DFT results

Q: What does r2SCAN give for Mo2CoPt5 [Amm2]?
A: The net magnetization is 0.33 Bohr magnetons per atom.

Task: estimate the AM05 result for V2Co3 [I4/mmm] (at 4 GPa).
Answer: net magnetization 0.35 Bohr magnetons per atom

Task: estimate the HSE06 result for MnRu2Bi [Fm-3m].
Answer: net magnetization 1.08 Bohr magnetons per atom

In experiments on unstrained MnAu4 (Ni4Mo type, I4/m), the saturation moment per atom is 0.83 μB (extrapolated to 0 K).
Q: What does r2SCAN give for MnAu4 [I4/m] (same cell size and shape as TiAu4)?
A: The net magnetization is 0.87 Bohr magnetons per atom.

Task: estimate the r2SCAN result for Fe3Ga [Immm].
Answer: net magnetization 1.92 Bohr magnetons per atom

Task: estimate the AM05 result for MnRh2Al3 [P4/mmm].
Answer: net magnetization 0.27 Bohr magnetons per atom

In experiments on unstrained Ni0.5Pt0.5 (alloy, Fm-3m), the saturation moment per atom is 0.22 μB (average moment per atom).
Task: estimate the optB86b-vdW result for PtNi [R-3m] (biaxially strained by +1% in the (11-20) plane, cell otherwise fixed).
Answer: net magnetization 0.48 Bohr magnetons per atom

Q: What does PBEsol give for LiScNiGe [F-43m] (same cell size and shape as LiScNiSi)?
A: The net magnetization is 0.00 Bohr magnetons per atom.

Q: What does mBEEF give for Ti6SnTe2 [P-62m]?
A: The net magnetization is 0.20 Bohr magnetons per atom.

Task: estimate the AM05 result for gamma′-Co4N (-3% biaxial strain parallel to (111)).
Answer: net magnetization 1.20 Bohr magnetons per atom

Q: What does HSE06 give for BaMnSO [P2_1/m] (+2% biaxial strain parallel to (010))?
A: The net magnetization is 0.00 Bohr magnetons per atom.

Q: What does LDA+U give for PtNi3O6 [R3] (biaxially strained by +3% in the (0001) plane, cell otherwise fixed)?
A: The net magnetization is 0.00 Bohr magnetons per atom.